Calculated properties

AgCdGaTe3 in Cm by r2SCAN -> density 5.77 g/cm³, energy above competing phases 22 meV/atom, cohesive energy 2.66 eV/atom
scheelite-type VLuO₄ in I4₁/a, temperature: 300, grain: 20 by PBEsol -> lattice thermal conductivity along c at 300 K by the Boltzmann equation in PBEsol 4.93 W/(m K) [measured: VLuO4 (I41/amd): thermal conductivity = 8 W/(m K) (single crystal, along c, undoped, approximate literature average)]
SnSe in I4mm by r2SCAN+rVV10 -> magnetic moment 0.00 μB/atom
inverse perovskite PbNd₃N by r2SCAN -> width of the hyperbolic range of photon energy 0.00 eV, chroma C* 2, lightness L* 72, redness a* 2, yellowness b* -1, least plasma energy over polarisations 4.10 eV
TaBiO₄ in I4₁/amd by r2SCAN+rVV10 -> calculated least direct gap 3.75 eV [measured: TaBiO4 (P-1): band gap = 2.77 eV (powder, UV-visible diffuse reflectance)]
NbNaS₂ in P6₃/mmc by HSE06 -> calculated least direct gap 1.84 eV, calculated band gap with spin-orbit coupling 1.10 eV, density 4.24 g/cm³, energy above competing phases -55 meV/atom
GaTi₄N₂ in Cmcm by r2SCAN -> volume 12.3 Å³/atom
Rh₇Zr₄Ge₆ in Im3̄m by isotropic Eliashberg theory in r2SCAN -> superconducting temperature by isotropic Eliashberg theory in r2SCAN, with any correction for spin-orbit coupling 0.0 K
Ga₂Mg₃P₄ in C2/c by r2SCAN+rVV10 -> density 3.11 g/cm³, energy above competing phases 130 meV/atom, cohesive energy 3.40 eV/atom
SnAuK in C2/m by r2SCAN -> shear modulus 13 GPa, Young's modulus 33 GPa
Al₂YGe₂ in P3̄m1 by r2SCAN -> density 4.62 g/cm³, energy above competing phases -22 meV/atom, cohesive energy 4.30 eV/atom, states at Fermi level 0.29 per eV per atom
ScYB₄ in P6/mmm by r2SCAN -> shear modulus 179 GPa, Young's modulus 404 GPa
W₂Sr₃O₉ in C2/c by r2SCANh -> magnetic moment 0.00 μB/atom
Lu₂Ba₂O₅ in Ima2 by a learned potential, harmonic, on a structure that the potential relaxed and DFT didn't -> lowest optical phonon at Γ (negative if imaginary) by a learned potential 74 cm⁻¹, highest phonon at Γ without the LO shift by a learned potential 675 cm⁻¹, lowest phonon among the waves that double the cell (negative if imaginary) by a learned potential 41 cm⁻¹, most imaginary phonon (negative, or 0 if there is none) by a learned potential 0 cm⁻¹, top of the phonon spectrum by a learned potential 677 cm⁻¹, mean phonon frequency by a learned potential 256 cm⁻¹
Sc6CAs2 in P21/c, (100) surface by r2SCAN -> work function 2.93 eV
Al₅NiFe in Cmcm, (110) surface, spin polarisation off by r2SCAN -> work function 4.38 eV